r2SCAN+SOC run on tetragonal Sc3Zn2Ga intermetallic (P4/mmm) finished: volume = 18.5 Å3/atom
DFT-PBEsol run on rhombohedral hafnium titanium vanadium nitride (Hf2TiVN4) (R-3m) finished: volume = 10.2 Å3/atom
DFT-PBEsol run on tetragonal Mg2AuSn intermetallic (P4/mmm) finished: volume = 20.4 Å3/atom
DFT-PBEsol run on tetragonal iron disilicide (FeSi2) (P4/mmm) finished: volume = 12.2 Å3/atom; vs measured: volume = 12.47 Å³/atom (diffraction)
SevenNet-l3i5 (machine-learned potential) run on monoclinic NiBa2B2O6 (C2/m) finished: volume = 13.1 Å3/atom
DFT-PBEsol run on orthorhombic Ta2Mo4RuIr intermetallic (Pmmm) finished: volume = 15.6 Å3/atom
HSE06+D3 run on monoclinic ordered W0.5Mo0.5S0.5Se1.5 (P21/m) finished: volume = 19.6 Å3/atom
PET-OMAD-S (machine-learned potential) run on orthorhombic CaCs2ClI3 (Immm) finished: volume = 44.3 Å3/atom
MACE-MPA-0 (machine-learned potential) run on Nb2WGe2 (P4/mbm) finished: volume = 16.0 Å3/atom
DFT-r2SCAN run on BaIrNiSi2 (I-4m2) finished: volume = 20.1 Å3/atom
r2SCAN+D3(BJ)-ATM run on trigonal scandium indium nitride (ScIn2N3) (P-3m1) finished: volume = 12.1 Å3/atom
DFT-HSE06 run on LiO (P42/mnm) finished: volume = 9.7 Å3/atom; vs measured: LiO (P63/mmc): volume = 8.47 Å³/atom (diffraction)
DFT-PBEsol run on monoclinic PtPd3Ag2 intermetallic (P21/m) finished: volume = 15.2 Å3/atom
PET-OMat-S (machine-learned potential) run on rhombohedral Sn2Si4CGe5 (R3) finished: volume = 21.7 Å3/atom
rev-vdW-DF2 run on monoclinic PtPdSi2S6 (Cm) finished: volume = 20.7 Å3/atom
DFT-PBEsol run on μ-Ni6Ta7 finished: volume = 14.0 Å3/atom
LAK run on tetragonal YbPd2Pt intermetallic (P4/mmm) finished: volume = 17.6 Å3/atom
DFT-PBEsol run on tetragonal SrY4Rh5 intermetallic (P4/mmm) finished: volume = 20.0 Å3/atom
DFT-PBEsol run on tetragonal hafnium nickel germanide (Hf8NiGe3) (P422) finished: volume = 18.4 Å3/atom
vdW-DF3-opt1 run on La2PtSi (P21/m) finished: volume = 25.1 Å3/atom
DFT-PBEsol run on monoclinic ordered Ba0.5Ca0.5IrO4 (C2) finished: volume = 15.3 Å3/atom
DFT-r2SCAN run on monoclinic ordered Mg0.5Zn0.5Te0.75Se0.25 (Pm) finished: volume = 29.3 Å3/atom
DFT-PBEsol run on rhombohedral lead zirconate (PbZrO3) (R-3) (remark: doubtful: it relaxed to a cell whose proportions differ from the given one's by over 8%) finished: volume = 16.1 Å3/atom; vs measured: PbZrO3 (Pbam): volume = 14.25 Å³/atom (300 K, diffraction)
PET-OMat-S (machine-learned potential) run on orthorhombic Ti6TaCo5 intermetallic (Immm) finished: volume = 13.9 Å3/atom